{"compound": "hafnium chromium nitride (HfCrN)", "space_group": "P4/nmm", "system": "uniaxially strained by -1% along [001]", "method": "r²SCAN+rVV10", "volume [Å³/atom]": 11.7}
{"compound": "Cd5MgS5Se", "space_group": "Cm", "method": "PET-OMat-S+D3(BJ) (machine-learned potential)", "volume [Å³/atom]": 25.3}
{"compound": "CaBiSeS", "space_group": "R3m", "method": "LDA", "volume [Å³/atom]": 25.0}
{"compound": "C28H15N5", "space_group": "P-1", "system": "at p = 1 GPa", "method": "LDA", "volume [Å³/atom]": 9.0, "measured": "C28H15N5 (P-1) at ambient pressure: volume = 10.91 Å³/atom (293 K, diffraction)"}
{"compound": "silver scandium aluminum selenide (AgSc4AlSe8)", "space_group": "P-42m", "system": "uniaxially strained by -2.4% along [100]", "method": "GGA-PBEsol", "volume [Å³/atom]": 27.4}
{"compound": "bismuth tungsten oxide (Bi2WO6)", "space_group": "C2/m", "method": "r²SCAN", "volume [Å³/atom]": 13.9, "measured": "volume = 14.40 Å³/atom (diffraction)"}
{"compound": "Fe3Co4Pd3 intermetallic", "space_group": "P3m1", "method": "MACE-MPA-0 (machine-learned potential)", "volume [Å³/atom]": 12.9}
{"compound": "Ga2CrTeO8", "space_group": "Cmmm", "system": "ε_biax = +1.2% in the (001) plane", "method": "SevenNet-0 (machine-learned potential)", "volume [Å³/atom]": 10.9}
{"compound": "zirconium germanide (ZrGe)", "space_group": "Pnma", "method": "MACE-MPA-0 (machine-learned potential)", "volume [Å³/atom]": 18.9}
{"compound": "AlInB8P6Sb4", "space_group": "Pm", "system": "uniaxially strained by -1% along [010]", "method": "PET-OMat-S (machine-learned potential)", "volume [Å³/atom]": 16.4}
{"compound": "B20 RuSi", "method": "GGA-PBEsol", "volume [Å³/atom]": 12.9}
{"compound": "Ti4AlGa intermetallic", "space_group": "Cmmm", "method": "PET-OMat-S (machine-learned potential)", "volume [Å³/atom]": 16.6}